First-principles data

DFT-r2SCAN gives gamma′-Ni3Al (+2% uniaxial strain along [001]) a net magnetic moment μ of 0.22 Bohr magnetons per atom. As measured, unstrained Ni3Al (Pm-3m) has a saturation moment per atom of 0.0563 μB (magnetization measurement).
DFT-PBEsol gives Sc2Co2RuIr [C2/m] a net magnetic moment μ of 0.12 Bohr magnetons per atom.
DFT-PBEsol predicts that TiVRu2Si4 [P4/mmm] (on the lattice of TiVNi2Si4) has a net magnetic moment μ of 0.08 Bohr magnetons per atom.
DFT-PBEsol gives inverse Heusler Mn2FeGa [F-43m] (remark: doubtful) a net magnetic moment μ of 0.27 Bohr magnetons per atom. Experiment gives Mn2FeGa (tetragonal Heusler (D0_22-type), I4/mmm) a saturation moment per atom of 0.1775 μB (5 K, magnetometry).
DFT-r2SCAN gives Ca2MnI6 [P-31m] a net magnetic moment μ of 0.56 Bohr magnetons per atom.
MS-B86bl gives CrPt5 [P4/mmm] a net magnetic moment μ of 0.42 Bohr magnetons per atom.
rev-vdW-DF2 predicts that L12 Fe3Pt has a net magnetic moment μ of 2.11 Bohr magnetons per atom. Measurements on Fe3Pt (Pm-3m) find a saturation moment per atom of 2.2 μB (Cu3Au (L1_2) type, ordered, extrapolated to 0 K, magnetization).
TM predicts that TiVCo2Sb2 [P-4m2] has a net magnetic moment μ of 0.17 Bohr magnetons per atom.
HISS gives PbRuTeO6 [P312] (-1% biaxial strain in the (0001) plane) a net magnetic moment μ of 0.22 Bohr magnetons per atom.
optB88-vdW gives tetragonal MoO2 (+2.4% shear strain between [110] and [001]) a net magnetic moment μ of 0.65 Bohr magnetons per atom.
PBEsol+SOC gives V2Co3Al [P4/mmm] a net magnetic moment μ of 0.65 Bohr magnetons per atom.
DFT-HSE06 predicts that Pb2Fe2OS2F2 [I4/mmm] (-3% biaxial strain in the (001) plane) has a net magnetic moment μ of 0.89 Bohr magnetons per atom.
DFT-PBEsol predicts that KRuO3 [P21/m] has a net magnetic moment μ of 0.12 Bohr magnetons per atom.
PBEsol+SOC gives LaCePt2In6 [Amm2] a net magnetic moment μ of 0.07 Bohr magnetons per atom.
SCAN+rVV10 predicts that D019 Fe3Sn [P63/mmc] (+2.4% biaxial strain in the (0001) plane, other dimensions held) has a net magnetic moment μ of 2.01 Bohr magnetons per atom. Experimentally, unstrained Fe3Sn (P63/mmc) has a saturation moment per atom of 1.7 μB (single crystal, 2 K, SQUID magnetometry).
r2SCAN+rVV10 predicts that Sc3Co2Pd [P4/mmm] has a net magnetic moment μ of 0.15 Bohr magnetons per atom.
WC gives MnCu2Ga [Fm-3m] a net magnetic moment μ of 0.89 Bohr magnetons per atom.
DFT-HSE06 gives Co2B [C2/m] a net magnetic moment μ of 1.14 Bohr magnetons per atom. When Co2B (I4/mcm) is measured, the net moment is 0.54 μB/atom (at a low temperature, by magnetometry, on a single crystal).
AM05 gives Sc3TiCu4 [P4/mmm] a net magnetic moment μ of 0.11 Bohr magnetons per atom.
DFT-r2SCAN predicts that MnZnSi [P4/nmm] (remark: not the ground state) has a net magnetic moment μ of 0.74 Bohr magnetons per atom.
HSE12s predicts that Rh3Cu2In [P4/mmm] has a net magnetic moment μ of 0.19 Bohr magnetons per atom.
OFR2 predicts that Co3N [P6322] has a net magnetic moment μ of 0.70 Bohr magnetons per atom.
BLYP gives Fe2CoPd [Cmmm] a net magnetic moment μ of 1.86 Bohr magnetons per atom.
DFT-r2SCAN predicts that MnRuNiAl [F-43m] has a net magnetic moment μ of 1.02 Bohr magnetons per atom.
sX-LDA predicts that Gd3ScS [Pm-3m] has a net magnetic moment μ of 5.11 Bohr magnetons per atom.
DFT-HSE06 predicts that RhCo7 [Fm-3m] (on the lattice of RhCu7) (remark: doubtful: the run may have ended in a false, metastable or unconverged electronic or spin state) has a net magnetic moment μ of 1.82 Bohr magnetons per atom.
DFT-PBEsol gives FeIr2Rh2 [Cm] (remark: not the ground state) a net magnetic moment μ of 0.55 Bohr magnetons per atom.
DFT-PBEsol gives Mg3CoMn6O16 [P3m1] (remark: not the ground state) a net magnetic moment μ of 0.81 Bohr magnetons per atom.
r2SCAN-L predicts that Ir2Au [Fd-3m] has a net magnetic moment μ of 0.41 Bohr magnetons per atom.
DFT (LDA) predicts that TiHfZn4 [F-43m] (on the lattice of TiNbZn4) has a net magnetic moment μ of 0.23 Bohr magnetons per atom.
DFT-r2SCAN gives PbMnF6 [R-3] (on the lattice of PbReF6) (remark: doubtful: it relaxed to a cell whose proportions differ from the given one's by over 8%) a net magnetic moment μ of 0.38 Bohr magnetons per atom.
DFT-PBEsol gives Y2CrN [R-3m] (+3% biaxial strain in the (0001) plane) a net magnetic moment μ of 0.82 Bohr magnetons per atom.